How well do first-principles methods describe NaV(SO4)2 (C2/m)?

Volume
- calculated, r2SCAN+U: 12.33 Å³/atom
- measured: 12.30 Å³/atom (293 K, diffraction)